Computed values

1. orthorhombic cobalt ditelluride(001) slab, 9.8 Å film: PBEsol net magnetization 0.00 μB/atom
2. CuPt-ordered GaAs0.5Sb0.5(11-20) slab in R3m, rhombohedral, 8.3 Å film: PBEsol electron affinity (EA) 4.00 eV
3. Mg2CdZnO4 in R3m: MACE-MPA-0+D3(BJ) (machine-learned potential) formation enthalpy -2.13 eV atom⁻¹
4. Cu3Al in P21/m, monoclinic: PBEsol minimum interatomic distance 2.475 Å
5. AgCd2CCl in P4mm, tetragonal, nitrogen substitutional on carbon, 1 in 8: r²SCAN calculated max. energy gap near EF 0.760 eV, calculated HOMO-LUMO gap 0.000 eV
6. LaPtGe(110) slab in I41md, tetragonal, 7.5 Å film: PBE (remark: doubtful: it includes the strain energy of another functional's geometry) surface energy γ 0.99 J/m^2
7. Na2LiSc3N3Cl3 in Cm, monoclinic: revPBE (remark: doubtful: it includes the strain energy of another functional's geometry) formation enthalpy -1.41 eV atom⁻¹
8. cubic BAs in F-43m: PBEsol G_Hill 127.9 GPa, Young's modulus (Voigt–Reuss–Hill average) 294.6 GPa, C11 277.0 GPa, C12 72.91 GPa, C44 148.8 GPa, isotropic Poisson ratio (VRH) 0.152 [experiment: shear modulus = 128 GPa (zincblende, single crystal, averaged), Young's modulus = 388 GPa (cubic, single crystal), C11 = 285 GPa (zinc blende, single crystal, surface acoustic waves and picosecond ultrasonics), C12 = 79.5 GPa (zinc blende, single crystal, from C11 and literature bulk modulus), C44 = 149 GPa (zinc blende, single crystal, 300 K, picosecond ultrasonics with literature bulk modulus), Poisson's ratio = 0.22 (cubic)]
9. 4H-silver(0001) slab in P63/mmc, hexagonal, 7.1 Å film: PBE surface energy γ 0.84 J/m^2 [experiment: Ag (Fm-3m): mean surface energy = 1.12 J/m² (polycrystal)]
10. TiMo2(010) slab in Fmmm, orthorhombic, 4.6 Å film: PBE DOS within ~0.2 eV of EF 1.575 states/eV per atom
11. PdIr3Co6 in Pm, monoclinic: PBEsol density ρ 14.10 g/cm^3, mean nearest-neighbor separation 2.501 Å, unit cell dimension a 4.532 Å, b lattice parameter 2.610 Å, c 10.43 Å, lattice parameter β (conventional cell) 98.36 deg
12. MgPb4SnSe4S2 in P2/m, monoclinic: PBE formation enthalpy -0.62 eV atom⁻¹
13. In2Bi in P63/mmc, hexagonal, neutral bismuth vacancy, 36-atom cell, In-rich: LDA E_f 0.88 eV
14. VNbC2 in R-3m: r²SCAN unit cell dimension a 3.069 Å, c 14.89 Å
15. Ti4CN in I-4m2, (100) surface, 8.3 Å film: LDA WF 3.63 eV
16. Rb2MgZnH6 in Fm-3m, cubic: PBE mh* (harmonic average over directions) 0.464 mₑ